First-principles data

crystal  symmetry  case  theory  theoretical smallest direct gap [eV]  expt.
CdBe3STe3  R3m  -  B1WC  2.476  -
tetragonal BaCdAsH  P4/nmm  on the lattice of BaMgAsH  r²SCAN  1.239  -
rhombohedral Zn$_{2}$Cd$_{3}$S$_{3}$Te$_{2}$  R3m  -  r²SCAN  0.286  -
CsLiSe  P-6m2  -  DD-PBE0  3.522  -
half-Heusler ScPtSb  F-43m  -  SCAN+rVV10  0.880  -
Pb2CdI6  P-31m  -  GLLB-SC  3.887  -
monoclinic Pb$_{2}$GeSiO$_{8}$  C2/m  -  HSE12s  1.707  -
rhombohedral MgGeO$_{3}$  R32  on the lattice of MgSiO3  HSE06  6.179  unstrained MgGeO3 (Pbca): optical gap 5.68 eV (polycrystal, 295 K, diffuse reflectance)
cubic LiTaIrIn  F-43m  on the lattice of LiTaIrAl  HSE06  2.088  -
CaBeF4  I41/a  -  DSH  14.40  -
orthorhombic Pb$_{2}$Sb$_{2}$O$_{7}$  Imma  -  GW (G0W0 from r2SCAN)  3.395  -
KRb₃Sr₄Bi₄  #107  -  HSE06  1.223  -